First-principles data

[r²SCAN] Ba4Mg3Cd (Im-3m): cell volume per atom = 40.9 Å³/atom
[GGA-PBEsol] MnMgSe2 (P4/nmm), (4+4) SL (remark: not the ground state): cell volume per atom = 19.3 Å³/atom
[r2SCAN+rVV10] L12 TiIr3 (Pm-3m): cell volume per atom = 14.2 Å³/atom [observed: volume = 14.36 Å³/atom (diffraction)]
[GGA-PBEsol] GaNbTaC (Pc), (2+2) SL: cell volume per atom = 14.1 Å³/atom
[GGA-PBEsol] Al2CuLiSe2S2 (C2), (1+1) SL: cell volume per atom = 20.4 Å³/atom
[r²SCAN] In3AuPt (P2/c), (2+2) SL: cell volume per atom = 21.3 Å³/atom
[GGA-PBEsol] SnCuNiCo (Amm2), (1+1) SL: cell volume per atom = 12.7 Å³/atom
[rigid-ion Morse (force field)] tetragonal perovskite barium titanium oxide (remark: doubtful): cell volume per atom = 12.8 Å³/atom [observed: volume = 12.81 Å³/atom (298 K, diffraction)]